Simulation summary

compound & space group & case & method & result & measured \\
\hline
B1 potassium chloride & - & P = 1 GPa & MACE-MPA-0 (machine-learned potential) & mean atomic volume 31.0 Å³ per atom & KCl (Fm-3m) at ambient pressure: volume = 31.15 Å³/atom (diffraction) \\
Cd1 Mg2 O3 & C2/m, monoclinic & ε_biax = +0.75% in the (100) plane & DFT-PBEsol & E_strain 0.860 meV atom⁻¹; average in-plane stress (σxx + σyy)/2 (tensile > 0) 1.895 GPa & - \\
Ga3 N4 Y1 & Pmmm, orthorhombic & - & PW91 & calculated energy gap 0.00 eV & - \\
Ni1 Pd1 Pt2 Si4 & Pm, monoclinic & ε_biax = +0.75% in the (001) plane & DFT-PBEsol & lattice constant a 5.490 Å; cell parameter along the b axis 3.537 Å; unit-cell edge length c 5.856 Å; volumetric mass density 9.749 g cm⁻³; mean NN distance 2.376 Å; shortest Pd–X distance (X in the first shell) 2.412 Å & - \\
cubic cadmium telluride & - & - & PBE+D3 & calculated minimum direct energy gap 0.745 eV & band gap = 1.44 eV (cubic, direct) \\
Cu2OSe & P3m1 & - & DFT-PBEsol & volumetric mass density 6.280 g cm⁻³; mean NN distance 2.016 Å; lattice constant a 3.564 Å; unit-cell edge length c 16.02 Å; mean radius of the first coordination shell around the oxygen site 2.033 Å & - \\
O6 Sn1 Sr2 Zr1 & I4/m, tetragonal & ε_biax = -1.6% in the (100) plane & HSE06@PBE & calculated energy gap 6.24 eV & - \\
ordered Sc0.6In0.4N & I4/mmm, tetragonal & - & PET-OMAD-S (machine-learned potential) & mean atomic volume 11.7 Å³ per atom & - \\